Formula & Symmetry & Case & Theory & Remark & Result & observed \\
\hline
V5Pd & P4/mmm & - & r²SCAN & - & elastic stiffness constant C$_{33}$ 294.4 GPa; elastic stiffness constant C$_{44}$ 13.87 GPa; Poisson's ratio (Voigt–Reuss–Hill average) 0.419; longitudinal sound velocity v$_l$ (polycrystalline) 5.740 km/s; polycrystalline transverse sound velocity 2.143 km/s; elastic-constant Debye temperature T$_D$ 304.1 K & - \\
CsLiMnTe$_2$ & I-4m2, #119 & ε$_{biax}$ = +0.8% in the (001) plane & PBEsol+U & not the ground state & largest single-site spin moment (m$_{max}$) 4.537 μB & - \\
La$_3$AlS$_6$ & P3m1, #156 & - & HSE & - & E$_f$ -1.83 eV/atom & - \\
P-Ti$_3$AlC & - & - & HSEsol & - & N(E) within ~0.2 eV of E$_F$ 0.393 states/eV per atom & - \\
SrRuZn & P-6m2 & - & r²SCAN & - & N(E) within ~0.2 eV of E$_F$ 0.772 states/eV per atom; mean carrier speed at the Fermi energy 3.129 10⁵ m/s; unscreened plasma frequency along c 3.597 eV; direction-averaged ρλ 15.50 10⁻¹⁶ Ω m²; ρλ figure of merit for basal-plane transport 16.47 10⁻¹⁶ Ω m²; c-axis resistivity scaling figure of merit (ρ$_{0λ}$) 13.86 10⁻¹⁶ Ω m² & - \\
InGaO3 & R3c & +0.75% biaxial strain in the (0001) plane & GGA-PBEsol & - & V/N 11.1 A^3/atom & unstrained InGaO3 (P63/mmc): volume 11.42 Å³/atom (diffraction) \\
CdZn$_3$Se$_4$ & R3m, #160 & - & Stillinger-Weber (force field) & - & V/N 23.9 A^3/atom & - \\
FeNiSi$_8$ & Cmmm, #65 & - & r²SCAN & - & elastic-constant Debye temperature T$_D$ 656.2 K & - \\